{"compound": "GaTi2N", "space_group": "R-3m", "system": "pressure: 20 GPa", "method": "HSE06", "density of states within about 0.2 eV of the Fermi level [states/eV per atom]": 0.256, "mean Fermi velocity [10⁵ m/s]": 5.003}
{"compound": "ordered MgGeAs1.5P0.5", "space_group": "C2", "method": "PBEsol", "hole mass (harmonic mean over directions) [m_e]": 0.173, "shear modulus (Hill average) [GPa]": 26.04, "Young's modulus (Hill average) [GPa]": 68.17, "highest zone-centre vibration of the computed cell [cm⁻¹]": 357.3, "energy of mixing from MgGeP2 and MgGeAs2 in the I-42d structure [meV/atom]": 1.635, "Poisson's ratio (Hill average)": 0.309}
{"compound": "BeTe", "space_group": "P-3m1", "observed": "BeTe (zinc blende, F-43m): band gap = 2.8 eV (300 K, indirect, optical reflection)", "method": "evGW0@PBEsol", "calculated band gap [eV]": 2.89}
{"compound": "CdS", "space_group": "P42/mnm", "observed": "CdS (F-43m): volume = 24.81 Å³/atom (diffraction)", "method": "PBEsol", "volume [Å³/atom]": 26.0}
{"compound": "HgLi2I4", "space_group": "I-42m", "system": "pressure: 0.5 GPa", "method": "HSE06+BSE", "binding energy of the lowest direct exciton [eV]": 0.482, "energy of the lowest bright exciton [eV]": 2.564}
{"compound": "ordered Sc2Hf0.5Ti0.5Co3", "space_group": "I4/mmm", "method": "PBEsol+DMFT", "calculated band gap [eV]": 0.00}
{"compound": "GaLi3", "space_group": "Fm-3m", "system": "-1.2% (110) biaxial strain", "method": "PET-OMat-S (machine-learned potential)", "energy relative to the unstrained cell [meV/atom]": 0.954, "mean in-plane stress, positive in tension [GPa]": -0.810}
{"compound": "LuRb3Br6", "space_group": "R-3", "method": "SevenNet-0 (machine-learned potential)", "remark": "without LO-TO splitting", "highest zone-center phonon frequency [cm-1]": 158}
{"compound": "InCrLi2O4", "space_group": "C2/m", "method": "HSE06", "net magnetic moment [μB/atom]": 0.00}
{"compound": "Ti2MoNi", "space_group": "Fm-3m", "method": "r2SCAN", "electron-phonon coupling constant λ": 0.130, "electrons' mean free path at 300 K [nm]": 13.23}
{"compound": "AlSr2GeP", "space_group": "P21/m", "system": "at the lattice parameters of Ca2AlGeP", "method": "PBEsol+D3(BJ)", "density of states within about 0.2 eV of the Fermi level [states/eV per atom]": 0.047}
{"compound": "ordered AgSn0.5Ge0.5Cl3", "space_group": "R3", "method": "r²SCAN+rVV10+SOC", "volume [Å³/atom]": 27.0}
{"compound": "InBiSb2O6", "space_group": "Pc", "method": "PBEsol", "shear modulus (Hill average) [GPa]": 16.81, "Young's modulus (Hill average) [GPa]": 41.63, "highest zone-centre vibration of the computed cell [cm⁻¹]": 679.6, "Poisson's ratio (Hill average)": 0.238, "longitudinal speed of sound in a polycrystal [km/s]": 2.828, "transverse speed of sound in a polycrystal [km/s]": 1.657}
{"compound": "ZnCu2SiS2Se2", "space_group": "Fmm2", "method": "LDA", "volume [Å³/atom]": 18.7}
{"compound": "Ag2IrMg6", "space_group": "P-3m1", "method": "r2SCAN", "resistivity from phonons at 300 K (in the basal plane) [μΩ cm]": 8.074, "resistivity from phonons at 300 K (along c) [μΩ cm]": 9.797, "electron-phonon coupling constant λ": 0.295, "electrons' mean free path at 300 K [nm]": 14.81}
{"compound": "Li2SiSeS2", "space_group": "Cc", "method": "PBEsol", "transverse speed of sound in a polycrystal [km/s]": 2.421, "elastic Debye temperature [K]": 295.6}
{"compound": "NbSc2KO6", "space_group": "R3", "method": "r²SCAN+D3(BJ)", "remark": "doubtful: it includes the strain energy of another functional's geometry", "formation energy [eV/atom]": -3.26}
{"compound": "InNaS2", "space_group": "P-3m1", "method": "r2SCAN", "calculated smallest direct gap [eV]": 2.702}
{"compound": "Cu4CaP2", "space_group": "R-3m", "system": "+1% (0001) biaxial strain", "method": "r²SCAN+D3(BJ)-ATM", "density of states within about 0.2 eV of the Fermi level [states/eV per atom]": 0.170, "energy relative to the unstrained cell [meV/atom]": 2.341, "mean in-plane stress, positive in tension [GPa]": 2.486}
{"compound": "CdSiP2", "space_group": "I-42d", "observed": "smallest direct gap = 2.75 eV (chalcopyrite, 300 K, electroreflectance)", "method": "r²SCAN+D3(BJ)", "calculated smallest direct gap [eV]": 1.609}
{"compound": "ordered CdSe0.2Te0.8", "space_group": "R3m", "system": "-2% (0001) biaxial strain", "method": "PET-OMat-S (machine-learned potential)", "energy relative to the unstrained cell [meV/atom]": 5.888, "mean in-plane stress, positive in tension [GPa]": -1.380}
{"compound": "CsBi2F7", "space_group": "Cmmm", "method": "WC", "hole mass (harmonic mean over directions) [m_e]": 0.752}
{"compound": "Ti2WIn", "space_group": "P4/mmm", "system": "+2% uniaxial strain along [110]", "method": "TM", "volume [Å³/atom]": 17.3}
{"compound": "Pt3STe5", "space_group": "R3", "method": "r²SCAN+D3(BJ)", "density of states within about 0.4 eV of the Fermi level [states/eV per atom]": 0.345, "highest zone-centre vibration of the computed cell [cm⁻¹]": 253.8}
{"compound": "ordered Mg0.75Cd0.25", "space_group": "Fm-3m", "system": "at the lattice parameters of Mg3Nd", "method": "r2SCAN", "density of states within about 0.2 eV of the Fermi level [states/eV per atom]": 0.410, "mean Fermi velocity [10⁵ m/s]": 12.79}
{"compound": "Cd2Ag2Sr3P4", "space_group": "P-3m1", "method": "rMS-RPBEl", "remark": "doubtful: it includes the strain energy of another functional's geometry", "formation energy [eV/atom]": -0.67}
{"compound": "Al5N3O3", "space_group": "Pmm2", "method": "HSE06", "calculated band gap [eV]": 5.04}
{"compound": "ordered In0.5AlGa0.5O3", "space_group": "Cm", "method": "DD-r²SCANH", "calculated band gap [eV]": 6.08}
{"compound": "LaBrI2", "space_group": "Cmcm", "system": "+1.5% biaxial strain in the (010) plane", "method": "r²SCAN+D3(BJ)", "lowest optical phonon at the zone centre (negative if imaginary) [cm⁻¹]": 46.83}
{"compound": "HgMnCl2", "space_group": "C2/m", "method": "HSE06", "remark": "doubtful: it relaxed to a cell whose proportions differ from the given one's by over 8%", "calculated band gap [eV]": 2.63}
{"compound": "ScSeH", "space_group": "P-6m2", "method": "RPA@r²SCAN", "formation energy [eV/atom]": -1.39}
{"compound": "RhV", "space_group": "Cmmm", "method": "LDA", "formation energy [eV/atom]": -0.41}